Calculated properties

DD-r2SCANH gives BH₂NaO₁₂S₃ in C2 a calculated band gap of 11.77 eV.
r2SCAN+rVV10 gives lanthanum orthotellurate (La₂TeO₆) in P2₁/c (non-spin-polarized) an average volume per atom of 15.1 Å^3/atom.
r2SCAN meta-GGA predicts that GeSiTh in P6̄m2 has an elastic shear modulus of 26 GPa and an E of 71 GPa.
r2SCAN meta-GGA gives AlScSi in Cmcm an elastic shear modulus of 66 GPa and an E of 159 GPa.
DFT (PBE) predicts that Au₃Y in Pm3̄m has a ρ of 13.66 g cm⁻³, a formation energy with respect to competing phases of 170 meV/atom, a cohesive energy Ec of 3.89 eV per atom and a total DOS at the Fermi energy of 0.50 per eV per atom.
r2SCAN meta-GGA gives B₂C₄Th₉ in P2/m a ρ of 10.70 g cm⁻³, a formation energy with respect to competing phases of 15 meV/atom, a cohesive energy Ec of 6.76 eV per atom and a total DOS at the Fermi energy of 0.66 per eV per atom.
HSEsol gives CsTl2Cl6 in Fd-3m a calculated band gap of 0.00 eV.
r2SCAN+rVV10 predicts that Hf2NbTe2 in I4/mmm has a ρ of 9.75 g cm⁻³, a cohesive energy Ec of 5.72 eV per atom and a total DOS at the Fermi energy of 0.425 per eV per atom.
r2SCAN meta-GGA predicts that Sm2SCl4 in C2/c (remark: 4f levels left out) has a calculated band gap of 3.92 eV.
r2SCAN meta-GGA predicts that F₆K₂NaNi in I4/mmm has a total magnetic moment per atom of 0.10 Bohr magnetons per atom.
r2SCAN+rVV10 gives silver(II) fluoride (AgF₂) in Cmce a maximum altermagnetic splitting ΔE_max of 0.18 eV, a mean altermagnetic spin-splitting energy ⟨ΔE⟩ of 0.041 eV and an E(lowest non-altermagnetic order) − E(lowest altermagnetic order) of 0.0 meV per magnetic atom.
DFT (PBE) predicts that Ag₃Bi₂Cs₃ in R3̄m has a total magnetic moment per atom of 0.00 Bohr magnetons per atom.
r2SCAN meta-GGA predicts that Pt₈Si₃ in I4/mmm has a ΔEf of -0.65 eV per atom.
HSE06 hybrid DFT predicts that Au₂CsSb in I4₁/amd has an average volume per atom of 41.5 Å^3/atom.
r2SCAN meta-GGA gives Cr3C in Pnma a total magnetic moment per atom of 0.01 Bohr magnetons per atom.
r2SCAN meta-GGA predicts that BiCaF₇ in P2₁/m has a ρ of 4.46 g cm⁻³, a formation energy with respect to competing phases of 18 meV/atom and a cohesive energy Ec of 3.90 eV per atom.
DFT (PBE) gives NiSeTe in P3m1 a ΔEf of -0.24 eV per atom.
r2SCAN meta-GGA gives Ag₂BaSe₄Sn in I222 an average volume per atom of 28.6 Å^3/atom. Experiment gives it a volume of 27.81 Å³/atom (298 K, diffraction).
r2SCAN meta-GGA gives C₃La₂Ni₅ in P4/mbm an average volume per atom of 13.8 Å^3/atom. Measurements on it find a volume of 13.98 Å³/atom (diffraction).
r2SCAN meta-GGA predicts that Mn₄S₈W in Cm (remark: the magnetic order is undecided) has a largest local moment of 4.02 Bohr magnetons and a saturation magnetization of 0.00 T.
r2SCAN meta-GGA predicts that CuO₄Os in P2/c has a ρ of 8.40 g cm⁻³, a formation energy with respect to competing phases of 13 meV/atom, a cohesive energy Ec of 4.86 eV per atom and a total DOS at the Fermi energy of 0.31 per eV per atom.
HSE06 hybrid DFT gives germanium difluoride (GeF₂) in P2₁2₁2₁ a calculated smallest direct gap of 5.56 eV.
r2SCAN+rVV10 predicts that HgPbTe₄Tl₂ in C222 has a ρ of 7.86 g cm⁻³, a formation energy with respect to competing phases of 142 meV/atom, a cohesive energy Ec of 2.48 eV per atom and a total DOS at the Fermi energy of 0.22 per eV per atom.
r2SCAN meta-GGA gives Fe₄LiNiO₈ in R3m a ρ of 4.85 g cm⁻³, a formation energy with respect to competing phases of 64 meV/atom, a cohesive energy Ec of 4.99 eV per atom and a total DOS at the Fermi energy of 0.39 per eV per atom.
HSE06 hybrid DFT gives Ba₄F₁₄Xe in I4/m a calculated band gap of 4.16 eV.
r2SCAN meta-GGA predicts that Sc₃Sn₃Zr₂ in P6₃/mcm has a ΔEf of -0.68 eV per atom.
r2SCAN meta-GGA predicts that Co₃LiSi₂ in P3̄m1 has a ΔEf of -0.40 eV per atom.
r2SCAN meta-GGA predicts that gamma-lead tetragermanate has an average volume per atom of 12.8 Å^3/atom. Experimentally, it has a volume of 12.59 Å³/atom (diffraction).
an independent-particle absorption spectrum (r2SCAN+U, shifted to HSE06's gap) predicts that Na3Mn2O5 in P-1 (gap: HSE06, wavelength: 589, thickness: 500) has a calculated energy of the absorption threshold above the fundamental gap of 0.49 eV, a polarization-dependent absorption edge shift of 0.20 eV, an abs. coeff. (589 nm) of 0.00 per μm, a photovoltaic efficiency limit for an absorber thickness of 500 nm of 9.3 %, a refractive index at a wavelength of 589 nm of 2.30 and a birefringence (λ = 589 nm) of 0.196.
an optimally tuned hybrid (PBE-based) predicts that Au₂Cl₃Li in C222₁ has a tuned short-range Hartree–Fock exchange fraction of 38.1 % and a spread of the Wannier function used for tuning of 2.39 Å².
HSE06 hybrid DFT predicts that AgLuTe2 in R-3m has a calculated band gap of 1.45 eV.
r2SCAN meta-GGA gives MgInGaO4 in R3m an average volume per atom of 11.6 Å^3/atom.